Calculated properties

Within r²SCAN, a (100)-oriented surface of La2Sc2Bi2P in #139 (4.8 Å thick) is found to have a work function φ of 2.94 eV.
Within GGA-PBEsol, Ru_Ir in BaIrO5 in #2 (site fraction 1/4) is found to have an electronic density of states near the Fermi level (within about 0.4 eV) of 0.491 states/eV per atom.
Within r2SCAN+D3(BJ), a neutral F interstitial in BiIn2Sb3Te9 in P1 (30-atom cell) is found to have an electronic density of states near the Fermi level (within about 0.4 eV) of 0.243 states/eV per atom.
Nb3MoRu2 in #123 was studied in r²SCAN, where its cell parameter a equals 3.188 Å and its unit-cell edge length c equals 9.505 Å.
P_O (next to 2 Al) in Sr3Al2O6 in #139 (site fraction 1/24) was studied in r²SCAN, where its M_tot per cell equals 1 μB and its highest spin moment of any atom equals 0.432 μB.
Within r²SCAN, S_As (site 5 of 6) in Ga5BAs6 in #1 (site fraction 1/24) is found to have a computed largest spacing between adjacent energy levels near the Fermi level of 0.673 eV and a computed E_LUMO − E_HOMO of 0.000 eV.
Within HSE, a (11-20)-oriented surface of Cd4ZnS4Te in #160 (4.1 Å thick) is found to have a surface energy σ of 0.22 J/m2.
Within r²SCAN, neutral V_Fe (next to 6 Co and 6 Ni) in Fe3Co4Ni5 in #115 (48-atom cell, μ_i = μ_i(pure element)) (remark: doubtful: it includes the strain energy of another functional's geometry) is found to have a defect formation energy of 2.08 eV.
A (101)-oriented surface of VWPd4 in #123 (10.6 Å thick) was studied in LDA, where its net spin moment equals 0.07 μ_B/atom.
Within PBEsol+SOC, the (0001) surface of Cr3C2 in R-3c (4.5 Å film) is found to have a computed E_g of 0.00 eV. Experiment gives bulk Cr3C2 (Pnma) a band gap of 0 eV (metallic, no gap).
Within r²SCAN, Cd substituting for In in Y2Sc3InN6 in P4mm (1 in 4) is found to have a cell parameter a of 3.302 Å, a unit-cell edge length c of 14.11 Å, a mean distance between the dopant and its 6 nearest neighbours of 2.443 Å and a change in cell volume per atom of 0.259 %.
Within GGA-PBEsol, neutral Sc_i in Y2Sc2GaN5 in #166 (30-atom cell, μ_i = μ_i(pure element)) (remark: doubtful: the cell, or its vacuum, may be too small for this result) is found to have a defect formation energy of 1.34 eV.
TiCrCo2 in #123 was studied in r2SCAN+rVV10 (remark: doubtful), where its electronic density of states near the Fermi level (within about 0.4 eV) equals 0.419 states/eV per atom, its degree of spin polarisation around E_F equals 65.18 % and its highest spin moment of any atom equals 2.444 μB.
AgSnCl3 in R-3 was studied in GGA-PBEsol, where its elastic stiffness c13 equals 25.93 GPa, its elastic stiffness c33 equals 29.11 GPa, its elastic stiffness c44 equals 4.99 GPa, its Poisson's ratio ν_H in the Hill approximation equals 0.439, its polycrystalline P-wave velocity equals 2.895 km/s and its v_t (polycrystal) equals 0.956 km/s.
Within HSE, a neutral Pd-on-Ta antisite in TaPdZn2 in P4/mmm (32-atom cell, from the pure elements) (remark: doubtful: it includes the strain energy of another functional's geometry) is found to have a defect formation energy of -0.58 eV.
Ru_Ge in ilmenite-type MgGeO3 in #148 (with 12.5% ruthenium) was studied in r²SCAN (remark: doubtful), where its computed largest spacing between adjacent energy levels near the Fermi level equals 1.851 eV. As measured, undoped MgGeO3 (Pbca) has an optical gap of 5.68 eV (polycrystal, 295 K, diffuse reflectance).